{"compound": "MnP-type iridium monosilicide", "observed": "volume 13.99 Å³/atom (diffraction)", "method": "r2SCAN+D4", "atomic volume [Å³ per atom]": 14.0}
{"compound": "LiGaO2", "space_group": "Pna21", "observed": "volume 10.75 Å³/atom (diffraction)", "method": "revPBE", "atomic volume [Å³ per atom]": 11.5}
{"compound": "cubic chromium mononitride", "observed": "ordered moment 2.4 μB (for Cr, in the orthorhombic phase below the Néel point, by neutron diffraction)", "method": "MS2", "m_spin(Cr) [μB]": 2.24}
{"compound": "cesium palladium selenide Cs₂PdSe₈", "space_group": "I4₁/acd", "method": "MS2", "enthalpy of formation [eV/atom]": -0.55}
{"compound": "Ag2MoI4O14", "space_group": "C2/c", "method": "BLYP", "unit-cell parameter a [angstrom]": 13.204, "unit-cell parameter b [angstrom]": 6.067, "c-axis lattice parameter [angstrom]": 18.267, "lattice angle β [°]": 97.51}
{"compound": "L12 PdCu3", "space_group": "Pm-3m", "method": "BLYP", "enthalpy of formation [eV/atom]": -0.11}
{"compound": "1T-hafnium ditelluride", "method": "GGA-PBE", "enthalpy of formation [eV/atom]": -0.83}
{"compound": "B2 IrAl", "space_group": "Pm3̄m", "observed": "formation enthalpy -185 kJ/mol (give or take 0.018, by direct synthesis calorimetry)", "method": "vdW-DF2", "enthalpy of formation [eV/atom]": -0.92}
{"compound": "CsCl-type thallium(I) bromide", "observed": "volume 31.52 Å³/atom (diffraction)", "method": "vdW-DF-cx", "atomic volume [Å³ per atom]": 30.4}
{"compound": "rhombohedral cesium germanium tribromide", "system": "structure from r2SCAN with the rVV10 vdW correction", "method": "QSGW with the vertex", "computed smallest direct band-gap energy Eg,dir [eV]": 2.41}
{"compound": "intermetallic NbCo₃", "space_group": "P6₃mc", "method": "GGA-PBEsol", "m_spin(Nb) [μB]": 0.18, "m_spin(Co) [μB]": 1.33}
{"compound": "AuTeI", "space_group": "P2₁/c", "method": "r2SCAN+rVV10", "enthalpy of formation [eV/atom]": -0.13}
{"compound": "sphalerite zinc(II) selenide", "observed": "highest zone-centre phonon 205 cm⁻¹ (zinc blende, powder, 300 K, Raman scattering)", "method": "MS2", "remark": "without LO-TO splitting", "ω_max(Γ) [cm-1]": 206}
{"compound": "paraelectric antimony sulfide iodide", "observed": "a = 8.533, b = 4.104, c = 10.142 Å (powder, 300 K, synchrotron XRD, on the paper's own axes)", "method": "OFR2", "unit-cell parameter a [angstrom]": 8.619, "unit-cell parameter b [angstrom]": 4.056, "c-axis lattice parameter [angstrom]": 10.246}
{"compound": "Ta₄AlC₃ MAX phase", "observed": "highest zone-centre phonon 685 cm⁻¹ (α, highest Raman-active mode, E1g, Raman spectroscopy)", "method": "rVV10", "remark": "without LO-TO splitting", "ω_max(Γ) [cm-1]": 651}
{"compound": "hexagonal yttrium disilicide", "method": "LDA", "enthalpy of formation [eV/atom]": -0.63}
{"compound": "barium gallium tin selenide Ba₄Ga₄SnSe₁₂", "space_group": "P4̄2₁c", "observed": "band gap 2.16 eV (tetragonal)", "method": "HSE06, corrected for spin-orbit coupling", "computed Eg [eV]": 2.28}
{"compound": "Na3AlF6", "space_group": "P21/c", "system": "on the r2SCAN+D4 structure", "method": "r²SCAN", "high-frequency relative permittivity": 1.84}
{"compound": "K₂Si₄O₉ (potassium tetrasilicate)", "space_group": "P6₃/m", "observed": "volume 12.00 Å³/atom (diffraction)", "method": "PET-MAD (a learned potential that was trained on r2SCAN), at its own relaxed structure and not DFT's", "atomic volume [Å³ per atom]": 12.0}
{"compound": "K2Ca(CO3)2", "space_group": "R-3m", "observed": "bulk modulus 48.8 GPa (single crystal, 298 K, single-crystal synchrotron XRD in helium to 6 GPa)", "method": "HSE06+D3", "compression modulus [GPa]": 55}
{"compound": "LiBO₂ (lithium metaborate)", "space_group": "P2₁/c", "system": "r²SCAN-relaxed geometry", "method": "RPA", "cohesive energy [eV/atom]": 5.57}
{"compound": "alpha-quartz GeO2", "space_group": "P3121", "observed": "volume 13.53 Å³/atom (diffraction)", "method": "MACE-MPA-0 (a learned potential that was trained on PBE), at its own relaxed structure and not DFT's", "atomic volume [Å³ per atom]": 14.4}
{"compound": "gadolinium orthoferrite (GdFeO₃)", "observed": "volume 11.50 Å³/atom (diffraction)", "method": "HSE", "atomic volume [Å³ per atom]": 11.5}
{"compound": "rock-salt NaF", "space_group": "Fm-3m", "observed": "shear modulus 31 GPa (rocksalt), Young's modulus 79.01 GPa (single crystal), Poisson's ratio 0.24 (single crystal, 300 K, isotropic average of handbook single-crystal elastic constants), C11 97 GPa (NaCl type, single crystal, 300 K), C12 24.3 GPa (villiaumite, single crystal, 298 K)", "method": "PBE+D3", "isotropic shear modulus [GPa]": 32.8, "E_iso [GPa]": 80.8, "effective isotropic Poisson ratio": 0.232, "elastic modulus C11 [GPa]": 109, "elastic modulus C12 [GPa]": 20.8, "elastic modulus C13 [GPa]": 20.8}